Simulation summary

α-LiAlO2 (R-3m), at 1.5 GPa by rigid-ion Morse (force field) -> volume 7.9 Å³/atom; vs observed: LiAlO2 (P41212) at ambient pressure: volume = 10.52 Å³/atom (diffraction)
rock-salt AgI by SCAN -> volume 28.2 Å³/atom; vs observed: AgI (P6mm): volume = 34.45 Å³/atom (diffraction)
hcp Li (P63/mmc) by PBEsol -> volume 20.0 Å³/atom; vs observed: volume = 21.34 Å³/atom (78 K, diffraction)
tetragonal TiSe2 (I41/amd) by PBEsol -> volume 21.3 Å³/atom; vs observed: TiSe2 (P-3m1): volume = 21.80 Å³/atom (diffraction)
Cs2AgSbCl6 double perovskite by r2SCAN -> volume 30.6 Å³/atom; vs observed: volume = 30.32 Å³/atom (213 K, diffraction)
elpasolite K2NaScF6 by CHGNet 0.3.0 (machine-learned potential) -> volume 15.9 Å³/atom; vs observed: volume = 15.20 Å³/atom (diffraction)
BN (P-6m2) by rev-vdW-DF2 -> volume 8.9 Å³/atom; vs observed: BN (F-43m): volume = 5.91 Å³/atom (diffraction)
diamond (C), (001) in-plane biaxial strain of -1.6% by LCBOP (force field) -> volume 5.5 Å³/atom; vs observed: unstrained C (Fd-3m): volume = 5.67 Å³/atom (283 K, diffraction)